## InGa$_{3}$TeSe$_{3}$ (space group No. 156), -1.6% biaxial strain in the (0001) plane
PBE+D3(BJ) results
lattice constant a: 3.855 Å
c-axis length: 16.46 Å
crystallographic density D$_{x}$: 5.397 g/cm3
average nearest-neighbor distance: 2.545 Å
minimum first-shell distance around Se: 2.499 Å
longest Se bond length in the first coordination shell: 2.624 Å

## Ba$_{2}$YCu$_{3}$O$_{8}$ (space group No. 123), -1% biaxial strain in the (001) plane
r2SCAN results
lattice constant a: 3.842 Å
c-axis length: 11.51 Å
crystallographic density D$_{x}$: 6.670 g/cm3
average nearest-neighbor distance: 2.088 Å
minimum first-shell distance around O: 1.921 Å
longest O bond length in the first coordination shell: 2.023 Å

## SrCaSi (space group No. 62), -1% biaxial strain in the (001) plane
PET-MAD-S 1.6 (machine-learned potential) results
atomic volume: 30 Å³ per atom
measured: unstrained SrCaSi (Pnma): volume = 30.63 Å³/atom (diffraction)

## PdCuCo$_{4}$ (space group No. 123)
MACE-MPA-0 (machine-learned potential) results
frequency of the lowest Γ-point optical mode (negative values denote imaginary frequencies): -115.4 cm⁻¹

## wurtzite ZnTe (space group No. 186)
LDA results
atomic volume: 27 Å³ per atom
measured: volume = 27.59 Å³/atom (diffraction)

## alpha-Ti
PET-OMAD-S (machine-learned potential) results
elastic modulus C$_{44}$: 41.94 GPa
measured: C44 = 47 GPa (hcp alpha, single crystal, ultrasonic)

## pyrochlore Sn$_{2}$Ta$_{2}$O$_{7}$
PBE results
lattice constant a: 10.72 Å
crystallographic density D$_{x}$: 7.659 g/cm3
average nearest-neighbor distance: 2.094 Å
measured: a = 10.475 Å (pyrochlore, powder), density = 8.33 g/cm³ (sukulaite, synthetic)

## Cs$_{2}$CuBiBr$_{6}$ (space group No. 123)
PBEsol results
atomic volume: 34 Å³ per atom

## Sr$_{2}$Cu$_{3}$O$_{4}$Br$_{2}$ (space group No. 139), +1% uniaxial strain along [001], other dimensions held
vdW-DF results
net magnetic moment μ: 0.0 Bohr magnetons per atom

## CuAu-ordered Ga$_{2}$AsP, -3% biaxial strain in the (001) plane
GW (G0W0 from LDA) results
theoretical band gap: 1.4 eV
measured: unstrained Ga2AsP (alloy, F-43m): band gap = 2.0 eV (300 K)

## Ag2CuSn (space group P3m1), at 10 GPa
r2SCAN results
remark: doubtful
mean Fermi velocity ⟨v$_{F}$⟩: 10.48 10⁵ m/s

## BiOI (space group No. 62)
LDA results
m$_{e}$*: 0.45 m₀

## famatinite Cu$_{3}$SbS$_{4}$ (space group No. 121)
r2SCAN results
lattice constant a: 5.370 Å
c-axis length: 10.74 Å
crystallographic density D$_{x}$: 4.724 g/cm3
average nearest-neighbor distance: 2.307 Å
minimum first-shell distance around S: 2.287 Å
longest S bond length in the first coordination shell: 2.439 Å
measured: a = 5.387, c = 10.748 Å (powder, combined X-ray and neutron Rietveld refinement), density = 4.635 g/cm³ (famatinite, 300 K)

## MoVS$_{4}$ (space group No. 187)
HSE06 results
net magnetic moment μ: 0.2 Bohr magnetons per atom

## CoNi$_{2}$Cu (space group No. 160), +2.4% uniaxial strain along [11-20]
r2SCAN+rVV10 results
net magnetic moment μ: 0.8 Bohr magnetons per atom

## Hf$_{2}$Ti$_{2}$NbN$_{5}$ (space group No. 107)
PET-OMat-S (machine-learned potential) results
elastic modulus C$_{44}$: 85.22 GPa
Poisson's ratio (Hill): 0.291
longitudinal wave velocity of the polycrystalline aggregate: 6.753 km/s
isotropic aggregate V$_{S}$: 3.664 km/s
θ$_{D}$^el: 549.9 K